Computed values

Formula; Symmetry; System; measured; Theory; Remark; Result
delafossite AgInO2; R-3m; -; volume 14.63 Å³/atom (diffraction); rMS-RPBEl; -; volume 15 Å³ per atom
ordered Al0.8Ga0.2N; R-3m, rhombohedral; -; -; GGA-PBEsol; -; static dielectric constant 22
Ti4CN; I-4m2; -; -; PET-OMAD-S (machine-learned potential); -; volume 13 Å³ per atom
ordered K1.5Na0.5Se; P-4m2, tetragonal; -; -; HSE; -; volume 35 Å³ per atom
ordered Cd0.25Zn0.75S0.75Te0.25; Cm, monoclinic; -; -; mTASK; -; mean electron effective mass 0.23 electron masses
tetragonal GaAgS2; -; (110) plane strained biaxially by -1.5%; unstrained GaAgS2 (I-42d): highest zone-centre phonon 368 cm⁻¹ (a transverse E mode); PET-OMat-S (machine-learned potential); without LO-TO splitting; highest zone-center phonon frequency 344 cm⁻¹
CdIn4P4Se; R3m; -; -; GGA-PBEsol; without LO-TO splitting; highest zone-center phonon frequency 323 cm⁻¹
SbS2; C2/m, monoclinic; -; -; SevenNet-0+D3(BJ) (machine-learned potential); -; volume 22 Å³ per atom
vacancy-ordered double perovskite HfCs2I6; -; -; -; HSE; -; calculated smallest direct gap 3.183 eV
ordered Na1.5Li0.5ZrSe3; C2/m, monoclinic; -; -; r²SCAN; -; formation energy -1.5 eV per atom
V5Al; Cmmm; -; -; GGA-PBEsol; -; elastic Debye temperature 468.2 K
Al2Ti6P; P-62m, hexagonal; -; -; HSE; -; calculated band gap 0.0 eV
AlZn2Rh4Hf; P4/mmm, tetragonal; -; -; r²SCAN; -; volume 14 Å³ per atom
Pt2La2O3N; Fmmm, orthorhombic; -; -; r²SCAN; -; "density 10.38 g/cm³; mean distance to the nearest neighbour 2.204 Å; lattice constant a 6.834 Å; lattice constant b 8.211 Å; lattice constant c 8.325 Å; mean distance from the Pt site to its 4 nearest neighbours 2.067 Å"
ordered Sn0.25Ge0.75Se2; C2, monoclinic; -; -; GGA-PBEsol; -; mean electron effective mass 0.24 electron masses
Sc2In3Ga3N8; P3m1; -; -; r²SCAN; -; "lowest optical phonon at the zone centre (negative if imaginary) 42.66 cm⁻¹; mean lattice thermal conductivity at 300 K 38.59 W/(m K); lattice thermal conductivity across the c axis at 300 K 50.06 W/(m K); lattice thermal conductivity along the c axis at 300 K 15.63 W/(m K); mean lattice thermal conductivity at 300 K with a single isotope of each element 39.66 W/(m K)"